Calculated properties

DFT-PBEsol gives rhombohedral BiPFe2O6 in R3m, No. 160 ((10-11)-layered antiferromagnetic order) a volume of 12.7 Å³ per atom. In the lab, Pt (Fm-3m) shows a volume of 15.09 Å³/atom (diffraction). GFN1-xTB (tight binding) predicts that Pt in Fm-3m has a volume of 17.3 Å³ per atom. Measurements on Ag2Se (P212121) find a volume of 19.80 Å³/atom (diffraction). DFT-r2SCAN predicts that cubic silver(I) selenide in Fm-3m, No. 225 has a volume of 21.7 Å³ per atom. rev-vdW-DF2 predicts that orthorhombic AlB3As4 in Imm2, No. 44 (pressure: 1.5 GPa) has a volume of 15.8 Å³ per atom. DFT-PBEsol gives rhombohedral CuCo6 in R-3m, No. 166 (under biaxial strain of -2% in the (0001) plane) a volume of 10.2 Å³ per atom. As measured, unstrained Mo (Im-3m) has a volume of 15.58 Å³/atom (diffraction). DFT-PBE predicts that body-centered cubic molybdenum (under biaxial strain of +1.5% in the (001) plane) has a volume of 16.1 Å³ per atom. PET-OMat-S+D3(BJ) (machine-learned potential) predicts that rhombohedral Zn3Mg4O7 in R3m, No. 160 (under biaxial strain of +0.5% in the (0001) plane) has a volume of 9.7 Å³ per atom. PBE+U gives tetragonal CoCaRb2F6 in P4/mmm, No. 123 a volume of 16.4 Å³ per atom. MACE-MPA-0 (machine-learned potential) gives monoclinic Al3In3Au2Co2 in Pm, No. 6 (under biaxial strain of +1.2% in the (001) plane) a volume of 18.1 Å³ per atom. DFT-PBEsol gives hexagonal Nb2Hg in P63/mmc, No. 194 a volume of 18.2 Å³ per atom. vdW-DF-cx gives HfV2TiSi4 in R3m a volume of 15.0 Å³ per atom. PET-MAD-S 1.6 (machine-learned potential) gives Cd6S5Se in P3m1 a volume of 25.9 Å³ per atom. DFT-PBEsol predicts that cubic molybdenum trisulphide in Pm-3m, No. 221 has a volume of 24.8 Å³ per atom. In experiments on unstrained AlTa3C2 (P63/mmc), the volume is 13.18 Å³/atom (293 K, diffraction). SevenNet-l3i5 (machine-learned potential) predicts that hexagonal AlTa3C2 in P63/mmc, No. 194 (-2.25% axial strain in the [0001] direction) has a volume of 13.3 Å³ per atom. PET-OMat-S (machine-learned potential) predicts that Hf2Zr5CN6 in Cm has a volume of 12.1 Å³ per atom. r²SCAN+D3(BJ) gives monoclinic Sc4O3S3 in P2/m, No. 10 (pressure: 4 GPa) a volume of 14.9 Å³ per atom. r²SCAN+D3(BJ) predicts that trigonal MoWTaS6 in P3m1, No. 156 (under biaxial strain of +1.5% in the (0001) plane) has a volume of 18.7 Å³ per atom. DFT-PBEsol gives rhombohedral Ru4Mn2MoZr in R-3m, No. 166 (under biaxial strain of -1.5% in the (0001) plane) a volume of 14.2 Å³ per atom. Measurements on unstrained HfO2 (P21/c) find a volume of 11.53 Å³/atom (diffraction). MACE-MPA-0 (machine-learned potential) gives t-hafnium dioxide (under biaxial strain of -3% in the (110) plane) a volume of 10.7 Å³ per atom. AM05 predicts that tetragonal Ti3HfO8 in P-4m2, No. 115 has a volume of 10.0 Å³ per atom. Experimentally, MgCl2 (P-3m1) has a volume of 22.68 Å³/atom (diffraction). DFT (LDA) predicts that MgCl2 in P-4m2 has a volume of 24.2 Å³ per atom. In the lab, VTaO5 (Pnma) shows a volume of 16.19 Å³/atom (diffraction). PET-MAD-S 1.6 (machine-learned potential) gives monoclinic VTaO5 in P2/m, No. 10 a volume of 12.7 Å³ per atom. Experimentally, unstrained InGaO3 (P63/mmc) has a volume of 11.42 Å³/atom (diffraction). MACE-MPA-0 (machine-learned potential) gives InGaO3 in R3c (-3% biaxial strain in the (0001) plane) a volume of 11.0 Å³ per atom. In the lab, TaMoN (P4/nmm) shows a volume of 12.34 Å³/atom (diffraction). DFT-PBEsol predicts that TaMoN in P4/nmm has a volume of 12.2 Å³ per atom.